Calculated properties

## Pb4SbBiO [I4mm]
SevenNet-0 (machine-learned potential) results
remark: doubtful: it relaxed to a cell whose proportions differ from the given one's by over 8%
formation energy per atom: -0.2 eV atom⁻¹

## BaSrZn4 [Imm2]
PET-OMat-S (machine-learned potential) results
remark: doubtful: it relaxed to a cell whose proportions differ from the given one's by over 8%
bulk modulus K: 25 GPa

## rhombohedral AuAg3Se2 [#155], uniaxially strained by -2% along [11-20]
PET-MAD-S 1.6 (machine-learned potential) results
remark: without LO-TO splitting
maximum zone-center phonon frequency (no LO-TO splitting): 200 cm-1

## orthorhombic Co2BaAs2 [#69]
HSE06 results
calculated electronic band gap: 0.0 eV
experiment: Co2BaAs2 (I4/mmm): band gap 0 eV (metallic, no gap)